Simulation summary

monoclinic Nb₂Se₅ [C2/c, No. 15] by rev-vdW-DF2 => volume 24.2 Å^3/atom
monoclinic Bi₂Se₂ICl [Cm, No. 8] by rVV10 => volume 33.4 Å^3/atom
MgYZn2 [Fm-3m] by SCAN => volume 19.4 Å^3/atom
tetragonal AgZr₂Sn [I4/mmm, No. 139] by r²SCAN-L => volume 21.0 Å^3/atom
cubic Hf₂TiAl [Fm-3m, No. 225] by HSE06 (remark: doubtful) => volume 19.5 Å^3/atom
brookite TiO₂, +0.8% uniaxial strain along [001] by r2SCAN => volume 10.8 Å^3/atom; vs measured: unstrained TiO2 (Pbca): volume 10.72 Å³/atom (diffraction)
orthorhombic Ir₂CuPtAl₄ [C222, No. 21] by HISS => volume 13.6 Å^3/atom
tetragonal Ba₂IrO₄ [I4/mmm, No. 139] by optB88-vdW => volume 15.9 Å^3/atom
Ge2Sn2Si3C [Amm2] by r2SCAN => volume 21.5 Å^3/atom
Ca4Cl3FAt4 [I-42m] by HSE06+D3 => volume 30.8 Å^3/atom
tetragonal PbCdZn₆Se₈ [P-42m, No. 111] by r2SCAN => volume 25.3 Å^3/atom
monoclinic CoSi [P2₁/c, No. 14] by HSE06 => volume 10.4 Å^3/atom
rhombohedral NbW₃Ni₂Al₆ [R3m, No. 160] by PBEsol => volume 13.8 Å^3/atom
hexagonal LaInO₃ [P6₃/mmc, No. 194], -3% uniaxial strain along [11-20] by PBEsol => volume 15.3 Å^3/atom; vs measured: unstrained LaInO3 (Pnma): volume 13.97 Å³/atom (295 K, diffraction)
trigonal Ga₃Al₃Te₂SeS₃ [P31m, No. 157] by r²SCAN+rVV10 => volume 25.3 Å^3/atom
orthorhombic Na₄Mg₂Zn₂Sb₃As [Fmm2, No. 42] by r2SCAN => volume 26.4 Å^3/atom